{"formula": "orthorhombic BaPtIn2 intermetallic", "sg": "Cmcm", "case": "neutral point defect V_In, In-rich", "xc": "DFT (r2SCAN)", "formation energy E_f [eV]": 1.34}
{"formula": "orthorhombic barium magnesium oxide (BaMgO2)", "sg": "Cmcm", "xc": "G0W0 with spin-orbit coupling", "calculated band-gap energy [eV]": 5.57}
{"formula": "(331)-oriented full-Heusler BiTlLi2 surface", "xc": "r2SCAN+rVV10", "surface energy σ [J/m²]": 0.51}
{"formula": "Ba8Sr8PbTi15O48", "sg": "Imm2", "xc": "r2SCANh", "cell volume per atom [Å3/atom]": 12.5}
{"formula": "rock-salt HfN", "sg": "Fm-3m", "case": "(100) surface", "xc": "DFT (PBEsol)", "surface energy σ [J/m²]": 1.71}
{"formula": "monoclinic strontium manganese oxide (SrMn4O8)", "sg": "P21/c", "xc": "DFT (r2SCAN)", "remark": "the magnetic order is undecided", "magnetic moment [μB/atom]": 0.23}
{"formula": "monoclinic SrBaSiS4", "sg": "P21/m", "xc": "an estimate of Ce³⁺'s light (PBEsol ΔSCF and a learned potential's force constants)", "estimated Stokes shift for trivalent cerium [eV]": 0.57, "estimated bandwidth of each component of the Ce³⁺ emission doublet at room temperature [meV]": 292}
{"formula": "FeZn6", "sg": "C2/m", "xc": "DFT (r2SCAN)", "cell volume per atom [Å3/atom]": 14.0}
{"formula": "tetragonal titanium nickel arsenide (TiNi4As2)", "sg": "P42/mnm", "xc": "DFT (r2SCAN)", "heat of formation [eV/atom]": -0.43}
{"formula": "moganite-type AlPO4", "sg": "P2/c", "xc": "DFT (r2SCAN)", "cell volume per atom [Å3/atom]": 12.9, "observed": "volume = 12.82 Å³/atom (300 K, diffraction)"}
{"formula": "orthorhombic K2AsH", "sg": "Cmcm", "xc": "hybrid DFT (HSE06)", "calculated band-gap energy [eV]": 1.85}
{"formula": "monoclinic lithium zirconium sulfide (Li2ZrS3)", "sg": "C2/m", "case": "(001) surface, against: Si", "xc": "band alignment (HSE06, as a correction to r2SCAN+rVV10)", "remark": "about 1.3 eV less on a face of like energy", "ΔEc vs Si (HSE06) [eV]": 1.75}
{"formula": "orthorhombic magnesium cadmium selenide (Mg2Cd3Se5)", "sg": "Cmc21", "case": "ion: Mn2+", "xc": "r2SCAN+U, scaled to measurement", "Mn²⁺ luminescence energy from r2SCAN+U [eV]": 2.283}
{"formula": "orthorhombic AuGa intermetallic", "sg": "Pnma", "case": "(011) surface", "xc": "RPBE", "RPBE ΔE_ads(*H) [eV]": 0.17}
{"formula": "tetragonal potassium barium tin telluride (K2BaSnTe4)", "sg": "I-42m", "xc": "derived from HSE06, and from the study of doping limits (r2SCAN+rVV10, against HSE06's band edges)", "doping-limit window width [eV]": 0.39}
{"formula": "NaScP2S6", "sg": "Fdd2", "xc": "DFT (r2SCAN)", "self-trapped hole (STH) level above Ev [eV]": 0.67, "self-trapped hole (STH) binding energy [eV]": 0.23}
{"formula": "orthorhombic molybdenum boride (MoB)", "sg": "Pmma", "xc": "DFT (r2SCAN)", "calculated band-gap energy [eV]": 0.00, "observed": "MoB (phase not stated): band gap = 0 eV (a metal, no gap)"}
{"formula": "hexagonal indium aluminum oxide (InAlO3)", "sg": "P63/mmc", "case": "(10-11) surface", "xc": "r2SCAN+rVV10", "surface energy σ [J/m²]": 1.70}
{"formula": "orthorhombic promethium iridium silicide (PmIrSi2)", "sg": "Cmcm", "case": "(021) surface", "xc": "DFT (r2SCAN)", "surface energy σ [J/m²]": 1.53}
{"formula": "tetragonal barium yttrium silver oxide (Ba2YAgO4)", "sg": "P4/mmm", "xc": "G₀W₀@r2SCAN (with r2SCAN's spin-orbit coupling added)", "calculated spin-orbit-corrected G0W0 minimum direct gap [eV]": 3.60, "calculated minimum direct gap minus fundamental gap from G0W0 with spin-orbit coupling [eV]": 0.17}
{"formula": "monoclinic neodymium niobium oxide (NdNbO4)", "sg": "C2/c", "xc": "DFT (r2SCAN)", "energy of the self-trapped electron level below the conduction band edge [eV]": 1.60, "energy gain on self-trapping of an excess electron [eV]": 0.62}
{"formula": "tetragonal Ta4Tc intermetallic", "sg": "I4/m", "xc": "DFT (r2SCAN)", "magnetic moment [μB/atom]": 0.00}
{"formula": "monoclinic indium gallium aluminum oxide (InGa2AlO6)", "sg": "C2/c", "xc": "hybrid DFT (HSE06)", "calculated minimum direct energy gap [eV]": 3.86, "calculated electronic band gap Eg with SOC included [eV]": 3.82}
{"formula": "monoclinic Ga7Zn16BO16N8", "sg": "Pm", "xc": "B3LYP", "calculated electronic band gap Eg with SOC included [eV]": 2.96, "theoretical density [g cm⁻³]": 5.62, "E_hull (compound itself excluded from the hull) [meV atom⁻¹]": 53}